## ordered Hg0.5Zn0.5Se (P63mc, no. 186)
WC results
remark: doubtful: it includes the strain energy of another functional's geometry
formation enthalpy: -0.41 eV/atom

## ordered Si0.5Sn0.5 (P63mc, no. 186)
r²SCAN results
mh* (harmonic average over directions): 0.128 m_e
Voigt–Reuss–Hill shear modulus: 42.37 GPa
polycrystalline Young's modulus (Hill): 103.9 GPa
elastic constant C11: 126.3 GPa
elastic constant C12: 37.38 GPa

## SnZn2Se3 (Immm, no. 71)
PBE results
calculated bandgap energy: 0.00 eV

## ZnSn3O4 (I4mm)
r2SCAN+D3(BJ) results
me*: 0.33 m_e

## half-Heusler LuNiBi (F-43m, no. 216), (001) biaxial strain, ε∥ = -1.5%, ε⊥ = 0
HSE06 results
calculated smallest direct gap: 1.232 eV

## zirconium disulfide (ZrS2) (Pca21, no. 29), -0.75% axial strain in the [100] direction
GFN1-xTB (tight binding) results
remark: doubtful
me*: 2.73 m_e

## rutile germanium dioxide
rigid-ion Morse (force field) results
volume per atom: 9.4 Å3/atom
experiment: volume = 9.22 Å³/atom (diffraction)

## Ag3In4 (I4/mmm, no. 139), +1.5% biaxial strain parallel to (001)
LDA results
volume per atom: 20.1 Å3/atom

## HfTa2NbC4 (Cm, no. 8), -0.75% biaxial strain parallel to (001)
PET-MAD-S 1.6 (machine-learned potential) results
E_strain: 2.136 meV/atom
mean in-plane stress (negative in compression): -3.994 GPa

## PbFe2ZrO6 (R3, no. 146), -1% axial strain in the [0001] direction
SevenNet-0 (machine-learned potential) results
volume per atom: 12.4 Å3/atom

## Ir2PtNiSi4 (Pm)
PBE results
minimum first-shell coordination distance d_min of Pt: 2.420 Å
maximum first-shell bond length around platinum: 2.968 Å

## ThGa (Pnma, no. 62)
rVV10+SOC results
volume per atom: 26.2 Å3/atom
experiment: volume = 25.58 Å³/atom (diffraction)

## ordered KCl0.5Br0.5 (C2/m, no. 12), +2.25% shear deformation between [100] and [010]
HSE06 results
calculated smallest direct gap: 5.840 eV

## BaTi2SnS6 (P4/mmm, no. 123)
LDA results
mean density of states in a window of roughly ±0.2 eV centred on EF: 0.294 states/eV per atom

## iron selenide (FeSe) (P4/nmm, no. 129)
rev-vdW-DF2 results
remark: not the ground state; doubtful
density ρ: 6.170 g/cm3
⟨dNN⟩: 2.300 Å
lattice parameter along the a axis: 3.642 Å
lattice parameter c: 5.470 Å
Se-site bond length averaged over the 4 nearest neighbours: 2.300 Å
experiment: density = 6.7 g/cm³ (300 K), a = 3.76 Å (bulk)

## indium sulfide (In2S3) (R-3m, no. 166)
r2SCAN+rVV10 results
remark: without LO-TO splitting
top zone-centre optical mode: 297 cm-1
experiment: In2S3 (tetragonal defect spinel, I41/amd): highest zone-centre phonon = 367 cm⁻¹ (Raman scattering)

## PtCuAl2 (P4mm)
MACE-MPA-0 (machine-learned potential) results
formation enthalpy: -0.55 eV/atom

## VW2NbS8 (Pmm2, no. 25), -1.6% biaxial strain parallel to (010)
PBE+D3(BJ) results
lattice parameter along the a axis: 3.140 Å
lattice constant b: 11.99 Å
lattice parameter c: 5.431 Å
density ρ: 6.235 g/cm3
⟨dNN⟩: 2.382 Å
minimum first-shell coordination distance d_min of S: 2.349 Å

## Zr3VC4 (Pm-3m, no. 221), (110) biaxial strain, ε∥ = +2%, ε⊥ = 0
PET-OMat-S (machine-learned potential) results
E_strain: 15.71 meV/atom
mean in-plane stress (negative in compression): 9.985 GPa

## zinc-blende beryllium selenide (F-43m, no. 216)
PBE results
ε∞ (isotropic average): 6.011
direction-averaged n(0): 2.452
birefringence (ne − no): 0.000
experiment: electronic permittivity = 6.1

## SmPtSi3 (I4mm, no. 107)
SevenNet-l3i5 (machine-learned potential) results
volume per atom: 17.9 Å3/atom

## ordered Si1.5Ge0.5C (P3m1, no. 156)
GFN1-xTB (tight binding) results
remark: doubtful: it relaxed to a cell whose proportions differ from the given one's by over 8%
compression modulus: 134 GPa

## InVP2I2 (P-6m2, no. 187)
LDA results
calculated bandgap energy: 0.00 eV

## Na4SeSO8 (F222, no. 22), -1.2% axial strain in the [100] direction
r2SCAN+D3(BJ) results
remark: doubtful
mh* (harmonic average over directions): 4.542 m_e